First-principles data

Nd3Te2Tl (C2/m, #12); HSE (remark: 4f levels left out); theoretical band gap: 0.00 eV
Sr2CuF6 (Cmce); r2SCAN+U+rVV10; theoretical band gap: 3.72 eV
BeO24Si12 (P1, #1), NSP calculation; r²SCAN; theoretical band gap: 5.29 eV
O4PdPr2 (Cmce, #64); r²SCAN (remark: 4f levels left out); theoretical band gap: 0.35 eV
Br12CoSc7 (R-3, #148); HSE; theoretical band gap: 0.72 eV
ordered AgIn0.5Ga0.5Te2 (I-4, #82); HSE06+D3; theoretical band gap: 1.27 eV [measured: AgIn0.5Ga0.5Te2 (alloy, I-42d): band gap = 1.12 eV (film, 295 K, optical absorption edge)]
ordered W0.6875Mo0.3125 (Pm, #6); BEEF-vdW; theoretical band gap: 0.00 eV
α-Bi2O3 (P21/c), start: r²SCAN; GW (G0W0 from r2SCAN); theoretical band gap: 3.48 eV [measured: band gap = 2.85 eV (α, monoclinic)]